According to GGA-PBEsol, monoclinic CoPt2PdSi4 [#6] has an E_f of -0.70 eV per atom. According to GGA-PBE, hexagonal TiSiC2 [#186] (remark: doubtful) has a mean clamped-ion dielectric constant of 14.74. According to r2SCAN meta-GGA, orthorhombic NaLiCu2S2 [#71] has an E_f of -0.75 eV per atom. At the r2SCAN+D3(BJ) level, orthorhombic In3PSb2 [#44] shows a cell volume per atom of 31.3 Å³/atom. According to r2SCAN meta-GGA, cubic cesium tin bromide [#221] (+0.5% (110) biaxial strain) has a ρ of 4.070 g/cm^3, an average nearest-neighbour interatomic distance of 3.163 Å, a shortest Cs nearest-neighbour distance of 4.112 Å, a longest Cs–neighbour distance in the first coordination sphere of 4.151 Å and a (110) out-of-plane strain of -0.448 %. According to GGA-PBE, hexagonal MoReS2Se2 [#187] (+2.4% (0001) biaxial strain) has a mean density of states in a window of roughly ±0.2 eV centred on E_F of 0.527 states/eV per atom. According to GFN1-xTB (tight binding), tetragonal Ga4SbAs2P [#111] has a Hill-averaged shear modulus G_H of 28.47 GPa, a polycrystalline Young's modulus (Hill) of 73.66 GPa, a second-order elastic constant C11 of 86.27 GPa, a second-order elastic constant C12 of 45.67 GPa, a second-order elastic constant C13 of 46.26 GPa and a second-order elastic constant C33 of 86.75 GPa. According to GGA-PBEsol, CsAgCl2 [P-3m1] has an electron effective mass m* of 0.34 m_e. At the GGA-PBEsol level, orthorhombic ZrNiSi2 [#26] (+1.5% (100) biaxial strain) shows a cell volume per atom of 15.0 Å³/atom. According to GGA-PBE, zinc-blende mercury telluride (remark: without LO-TO splitting) has a highest Γ-point phonon frequency of 97 cm^-1. In the lab, HgTe (zinc blende, F-43m) shows a highest zone-centre phonon of 116 cm⁻¹ (film, 1.5 K, resonant Raman scattering). At the GGA-PBE level, tetragonal Fe2IrNi5 [#139] (pressure: 16 GPa) shows a spin polarization near E_F of -33.44 % and a highest spin magnetic moment among all atomic sites of 2.823 Bohr magnetons. According to GGA-PBEsol, hexagonal Na4CaCS [#187] (sheared by +1.5% between the [11-20] and [0001] axes) has an average nearest-neighbour interatomic distance of 2.681 Å, a shortest C nearest-neighbour distance of 2.594 Å and a longest C–neighbour distance in the first coordination sphere of 2.594 Å.